MoNbTaZrS₈ [Pmm2]; rVV10; average DOS within approximately ±0.4 eV of the Fermi level: 0.492 states/eV per atom; spin polarisation in the vicinity of the Fermi level: 12.78 %; maximum spin magnetic moment on a single atom: 0.410 Bohr magnetons
HfTa2Ge2 [P4/mbm], +2% uniaxial strain along [110]; rMS-RPBEl; calculated bandgap: 0.0 eV
Ca₂NCl (calcium nitride chloride) [R3̄m]; DFT-r2SCAN; lattice parameter a: 3.656 Å; cell length c: 19.74 Å; crystal density: 2.826 g/cc; mean nearest-neighbour (NN) spacing: 2.569 Å; vs experiment: a = 3.666, c = 19.711 Å
SrPdSb2O6 [R3]; DFT-PBEsol (remark: doubtful: the cell is unstable against strain in DFT); elastic stiffness coefficient c13: 27.14 GPa; elastic stiffness coefficient c44: 6.45 GPa
C₃I₃N₃ [R3̄c]; HSE06+D3(BJ); volume: 21 A^3/atom
HfAg₃NaTe₄ [P4̄3m], +1.6% uniaxial strain along [001]; SevenNet-0 (machine-learned potential); volume: 33 A^3/atom
V3NbHf2N6 [P3m1]; DFT-PBEsol; calculated bandgap: 0.0 eV
Pt2S3 [R-3m], at 1.5 GPa; rev-vdW-DF2; average DOS within approximately ±0.2 eV of the Fermi level: 0.249 states/eV per atom
L12 Cu₃Pd, -1% uniaxial strain along [111]; PET-OMat-S (machine-learned potential); strain energy Es: 0.857 meV atom⁻¹; σ_uniaxial (tensile > 0): -2.146 GPa
W2S3Se [R3m], R3m order with 20% unlike pairs; PET-OMAD-S+D3(BJ) (machine-learned potential); ΔHf: -0.9 eV per atom
InTlNa₂Cl₄ [Imma]; DFT-r2SCAN; volume: 27 A^3/atom
YCoGa5 [P4/mmm]; DFT-PBEsol; crystal density: 7.085 g/cc; mean nearest-neighbour (NN) spacing: 2.581 Å; lattice parameter a: 4.158 Å; cell length c: 6.729 Å; mean Y-site bond distance (CN = 12): 2.947 Å; vs experiment: a = 4.213, c = 6.793 Å (HoCoGa5-type tetragonal, single crystal, 296 K, single-crystal X-ray diffraction)
BeZn₇Se₇Te [P3m1]; DFT-PBEsol; electron effective mass: 0.10 m_0
W₃TaS₄Se₄ [Imm2], -0.8% biaxial strain in the (010) plane; HSE06+D3(BJ); volume: 18 A^3/atom
Ti3Co2NiSi3 [Amm2]; DFT-PBEsol; volume: 13 A^3/atom
MgTiCuGa [Pmmm]; PET-OMat-S (machine-learned potential) (remark: without LO-TO splitting); maximum zone-center phonon frequency (no LO-TO splitting): 307 cm⁻¹